{"compound": "fluorite-type CoSi2", "system": "(111) surface, 12.4 Å thin film", "method": "DFT-PBE", "electronic density of states near the Fermi level (within about 0.2 eV) [states/eV per atom]": 0.535}
{"compound": "Pd2Te2SeS", "space_group": "No. 6", "system": "chlorine atom occupying a selenium lattice site, on 1 of 4 sublattice sites", "method": "DFT-PBE", "a-axis length [Å]": 5.026, "lattice parameter b [Å]": 3.896, "c lattice constant [Å]": 6.756, "avg. dopant–NN distance (3 neighbors) [Å]": 2.700, "volumetric strain based on volume per atom [%]": 0.791}
{"compound": "PdCu3", "space_group": "R-3m", "system": "Zn substituting for Pd, under -1% of biaxial strain in the (111) plane, 11.1% Zn", "method": "DFT-r2SCAN", "electronic density of states near the Fermi level (within about 0.4 eV) [states/eV per atom]": 0.297}
{"compound": "NaAgSe", "space_group": "No. 129", "system": "neutral silver-on-sodium antisite, pure-element reservoirs, 24-atom supercell", "method": "DFT-PBEsol", "formation energy E_f [eV]": 1.53}
{"compound": "ordered Ge1.5Si1.5N4", "space_group": "No. 146", "system": "neutral nitrogen self-interstitial, supercell size: 28 atoms", "method": "DFT-PBE", "calculated largest eigenvalue gap in the neighborhood of the Fermi level [eV]": 0.936, "calculated HOMO-LUMO energy gap ΔE_HL [eV]": 0.518}
{"compound": "TaSiC2", "space_group": "P3m1", "system": "In substituting for Ta (site 2 of 4), 25% In", "method": "DFT-r2SCAN", "electronic density of states near the Fermi level (within about 0.4 eV) [states/eV per atom]": 0.231}
{"compound": "cinnabar CdTe", "method": "MACE-MPA-0 (machine-learned potential)", "V/N [Å3/atom]": 32.2, "measured": "CdTe (F-43m): volume = 34.01 Å³/atom (diffraction)"}
{"compound": "TiMo2SnS8", "space_group": "C2/m", "method": "DFT-r2SCAN", "V/N [Å3/atom]": 20.6}
{"compound": "PtNiGeSi", "space_group": "P21/m", "system": "(010) surface, 5.3 Å film", "method": "DFT-PBEsol", "surface energy per unit area [J m-2]": 1.67}
{"compound": "Al2BAs3", "space_group": "No. 156", "method": "DFT-PBEsol", "a-axis length [Å]": 3.801, "c lattice constant [Å]": 9.506}
{"compound": "SrCl2", "space_group": "No. 58", "system": "(010) surface, 16.6 Å thin film", "method": "HSE06@PBE", "electron affinity [eV]": 2.15}
{"compound": "rock-salt ZrN", "space_group": "No. 225", "system": "(001) surface, 11.4 Å thin film", "method": "optB88-vdW", "E_vac − E_F [eV]": 2.35, "measured": "ZrN (Fm-3m): work function = 3.9 eV"}
{"compound": "KAgCu6O4", "space_group": "No. 166", "method": "DFT-PBE", "V/N [Å3/atom]": 16.3}
{"compound": "B3 BeTe", "system": "(110) surface, 11.9 Å thin film", "method": "DFT-PBE", "remark": "doubtful: it includes the strain energy of another functional's geometry", "surface energy per unit area [J m-2]": 0.41}
{"compound": "HZn2PO5", "space_group": "No. 2", "method": "DFT-r2SCAN", "a-axis length [Å]": 5.534, "lattice parameter b [Å]": 5.688, "c lattice constant [Å]": 6.478, "volumetric mass density [g cm⁻³]": 4.154, "average nearest-neighbor distance ⟨d_NN⟩ [Å]": 1.510, "average distance between P and its 4 nearest neighbours [Å]": 1.542, "measured": "a = 5.554, b = 5.699, c = 6.473 Å (powder X-ray diffraction, on the paper's own axes), density = 4.15 g/cm³ (tarbuttite)"}
{"compound": "Sn3Si5C4Ge4", "space_group": "P3m1", "system": "neutral C vacancy (site 1 of 4), 48-atom cell", "method": "DFT-r2SCAN", "average outward movement of the atoms coordinating the defect site [Å]": -0.127, "largest host-atom relaxation distance [Å]": 0.188}